First-principles data

r2SCAN predicts that Rb2HfCl2I4 (C2/m) (+1% [100] uniaxial strain, lateral dimensions fixed) has a strain-induced change in total energy of 0.279 meV/atom and a σ_uniaxial (tensile > 0) of 0.226 GPa.
EAM (force field) predicts that Ti3TaNi2 (Fmm2) has a volume per atom of 15.3 A^3/atom.
HSE06 predicts that L21 Co2FeAl has a DOS within ~0.2 eV of EF of 0.401 states/eV per atom, a spin polarization near EF of -30.42 % and a max. atomic spin moment ms of 3.174 Bohr magnetons. As measured, CoFe0.5Al0.5 (Pm-3m) has an ordered moment of 2.68 μB (film, 10 nm, for Fe, 300 K, XMCD sum rules).
r²SCAN+SOC predicts that LaY3Sb2Se2 (Pm) has a volume per atom of 28.1 A^3/atom.